Simulation summary

Within PBEsol, tetragonal ZrTiGe$_2$Te$_2$ (space group No. 99) is found to have an arithmetic mean of the Voigt and Reuss shear moduli of 67.22 GPa, a VRH-averaged elastic modulus E of 164.8 GPa, a C11 of 169.8 GPa, a C12 of 71.83 GPa, a C13 of 67.16 GPa and a C33 of 152.0 GPa.
tetragonal FrInO$_2$ (space group No. 122) was studied in PBEsol, where its bulk modulus B equals 49 GPa.
rhombohedral ordered Si$_{2.5}$Ge$_{1.5}$C (space group No. 160) (at 6 GPa) was studied in HSE12s, where its density of states N(E) averaged over approximately E$_F$ ± 0.2 eV equals 0.102 states/eV per atom.
Within r²SCAN, cubic NaLi$_2$Sb (space group No. 225) is found to have an average volume per atom of 19.6 Å^3/atom.
triclinic CaMg$_2$Al$_2$Se$_6$ (space group No. 1) was studied in rSCAN (remark: doubtful: it includes the strain energy of another functional's geometry), where its formation energy from the elements equals -1.33 eV atom⁻¹.
orthorhombic Zn$_2$CdHgS$_3$Se (space group No. 38) (+2.25% biaxial strain in the (100) plane, other dimensions held) was studied in r²SCAN-L, where its elastic strain energy equals 9.475 meV/atom and its avg. in-plane stress (+ = tension) equals 2.953 GPa.
Within PBEsol+D3(BJ), hexagonal LaFBr$_2$ (space group No. 194) (+1.5% uniaxial strain along [11-20]) (remark: doubtful: it relaxed to a cell whose proportions differ from the given one's by over 8%) is found to have a calculated VBM–CBM gap of 3.37 eV.
Within PBEsol, tetragonal Ti$_2$Nb$_2$C$_3$ (space group No. 139) (on the lattice of Ti2W2C3) is found to have a calculated VBM–CBM gap of 0.00 eV.
Within r²SCAN+D3(BJ), trigonal Sn$_3$Se$_4$Te$_2$ (space group No. 156) (at 1 GPa) is found to have a lowest optical phonon frequency at Γ (imaginary shown as negative) of 19.74 cm-1.
Within optB86b-vdW, hexagonal NbPdGe (space group No. 186) is found to have an average volume per atom of 16.1 Å^3/atom.
Within PBEsol, rhombohedral Nb$_5$W$_3$ (space group No. 155) is found to have an average volume per atom of 17.2 Å^3/atom.
ZnSnO3 (space group R32) was studied in HISS, where its calculated E$_g$ (direct) equals 4.122 eV. As measured, ZnSnO3 (R-3) has an optical gap of 3.7 eV (at an unstated temperature, by optical absorption).
Within r²SCAN, trigonal La$_2$Au (space group No. 164) (on the lattice of La2Ir) is found to have a lowest optical phonon frequency at Γ (imaginary shown as negative) of 42.02 cm-1.
cubic ordered Hf$_{0.75}$Zr$_{0.25}$ (space group No. 221) was studied in LDA, where its average volume per atom equals 20.9 Å^3/atom.
cubic ZrAuGa (space group No. 216) (+0.75% uniaxial strain along [001]) was studied in PBEsol on HSE06 bands with spin–orbit coupling (remark: doubtful), where its directionally averaged hole mobility at 300 K equals 77.45 cm²/Vs, its μ$_p$ (∥ stress, 300 K) equals 73.01 cm²/Vs and its average μ$_h$ normal to the stress axis at 300 K equals 79.67 cm²/Vs.
Within GFN1-xTB (tight binding), SC16 gallium(III) arsenide (+3% uniaxial strain along [001]) is found to have a lowest optical phonon frequency at Γ (imaginary shown as negative) of 51.41 cm-1.